First-principles data

crystal	symmetry	system	measured	method	volume [Å³ per atom]
NiMg₂P₂	I4̄m2	-	-	r²SCAN+rVV10	19.0
Ti₈C₄N₃	C2/m	-	-	DFT-r2SCAN	10.4
NbCr₂O₆	P2₁/c	-	-	r²SCAN+U	10.4
Co₁₀FeB₃	Fm3̄m	-	-	DFT-r2SCAN	9.9
Ga₂ZnNiCo₂	P3̄m1	-	-	DFT-r2SCAN	11.8
Au₂Mn₂O₅	P1̄	-	-	r²SCAN+U	12.5
SiBCP	R3m	-	-	DFT-r2SCAN	11.2
Ti₂PtTe₄	Cm	-	-	r²SCAN+rVV10	26.2
SrZrN2	P63/mmc	-	-	DFT-r2SCAN	14.5
BiS2	C2/m	-	-	r²SCAN+rVV10	24.0
NiLa₃O₄	Cmmm	-	-	DFT-r2SCAN	20.6
Ru₂BiO₅	Pnma	-	-	r²SCAN+rVV10	11.2
CaZrB₂O₆	R3̄	-	-	DFT-r2SCAN	11.3
NaSb₅O₁₂	R3m	ISPIN = 1	-	DFT-r2SCAN	15.3
Mn22PdB6	Fm-3m	-	-	DFT-r2SCAN	11.3
ThC	P6₃/mmc	-	ThC (Fm-3m): volume = 24.46 Å³/atom (diffraction)	DFT-r2SCAN	18.6
Au₄TiLa₂O₂	P2₁/m	-	-	r²SCAN+rVV10	18.8
ScAg₃O₃	R3̄c	-	-	DFT-r2SCAN	15.1
WCoBe	Cmcm	-	-	DFT-r2SCAN	11.2
ThScMnO₅	Pc	-	-	r²SCAN+U	12.3
Y2ZrN2S2	P21/c	-	-	r²SCAN+rVV10	18.2
Au4S	P-43m	-	-	r²SCAN+rVV10	19.8
V₂GaO₄	I4₁/amd	-	-	r²SCAN+U	10.5
Ru₄CrV₃	Im3̄m	-	-	DFT-r2SCAN	13.4